Computed values

compound	space group	case	method	remark	result	measured
RbO3Cl	R3m	Sr substituting for Rb, 25% Sr	DFT (PBEsol)	-	theoretical max. energy gap near E_F 3.934 eV; theoretical energy gap between occupied and unoccupied states 0.211 eV	-
Mo2S3Se	P3m1	-	HSEsol	-	theoretical max. energy gap near E_F 1.210 eV; theoretical energy gap between occupied and unoccupied states 1.210 eV	Mo2S3Se (alloy, P63/mmc): optical gap 1.79 eV (1 layer, photoluminescence)
Sc2GaAlO6	R3	-	vdW-DF-C09	-	theoretical max. energy gap near E_F 4.346 eV; theoretical energy gap between occupied and unoccupied states 4.346 eV	-
silicon(IV) selenide (SiSe2)	Ibam	neutral selenium-on-silicon antisite (SeSi), 36-atom supercell	HSE06 hybrid DFT	-	theoretical max. energy gap near E_F 1.882 eV; theoretical energy gap between occupied and unoccupied states 1.882 eV	undoped SiSe2 (phase not stated): band gap 2.4 eV
8H-zinc monosulfide	-	neutral sulfur vacancy (VS) (site 1 of 4), 48-atom supercell	DFT (PBEsol)	-	theoretical max. energy gap near E_F 1.980 eV; theoretical energy gap between occupied and unoccupied states 1.980 eV	undoped ZnS (8H, P63mc): band gap 3.83 eV
K2NaCl3	P-3m1	neutral hydrogen interstitial (H_i), 24-atom supercell	HSE06@PBE	-	theoretical max. energy gap near E_F 3.606 eV; theoretical energy gap between occupied and unoccupied states 3.606 eV; total magnetic moment per cell 1 μB; maximum local spin moment 0.236 μB	-
YSc2Ga2N5	R-3m	cadmium-on-gallium substitution (CdGa), on 1 of 6 sublattice sites	DFT-LDA	-	theoretical max. energy gap near E_F 1.028 eV; theoretical energy gap between occupied and unoccupied states 0.000 eV	-
zirconium titanate (ZrTiO4)	P21	vanadium-on-titanium substitution, on 1 of 4 sublattice sites	LAK	-	theoretical max. energy gap near E_F 1.250 eV; theoretical energy gap between occupied and unoccupied states 0.888 eV	undoped ZrTiO4 (alloy, Pbcn): band gap 3.65 eV (diffuse reflectance at room temperature)
Be2GeSiAs4	I-4	neutral silicon-on-beryllium antisite (SiBe) (site 2 of 2), 40-atom supercell	SCAN	-	theoretical max. energy gap near E_F 0.688 eV; theoretical energy gap between occupied and unoccupied states 0.000 eV	-
W4S7Se	P3m1	-	HSE06+D3(BJ)	-	theoretical max. energy gap near E_F 1.284 eV; theoretical energy gap between occupied and unoccupied states 1.284 eV	-
Mg2TaMoO6	R3	neutral molybdenum vacancy (VMo), 40-atom supercell	DFT (PBEsol)	not the ground state	theoretical max. energy gap near E_F 1.881 eV; theoretical energy gap between occupied and unoccupied states 0.018 eV	-
calcite-type strontium carbonate	-	cadmium-on-strontium substitution (CdSr), on 1 of 8 sublattice sites	HSE06@PBE	-	theoretical max. energy gap near E_F 5.982 eV; theoretical energy gap between occupied and unoccupied states 5.982 eV	-
diantimony triselenide (Sb2Se3)	-	neutral selenium vacancy (VSe) (3-fold site) in a sheet, 35-atom supercell	revPBE+D3(BJ)	-	theoretical max. energy gap near E_F 0.451 eV; theoretical energy gap between occupied and unoccupied states 0.451 eV	-
KNa2BN2	I4/mmm	-	DFT (PBEsol)	-	theoretical max. energy gap near E_F 1.911 eV; theoretical energy gap between occupied and unoccupied states 1.911 eV	-
B2AsSb	R3m	Ge substituting for Sb, 1 in 7	DFT (PBEsol)	-	theoretical max. energy gap near E_F 0.662 eV; theoretical energy gap between occupied and unoccupied states 0.000 eV	-
Cd2SeTe	R3m	sulfur-on-selenium substitution (SSe), on 1 of 7 sublattice sites	HSE06@PBE	-	theoretical max. energy gap near E_F 0.941 eV; theoretical energy gap between occupied and unoccupied states 0.941 eV	-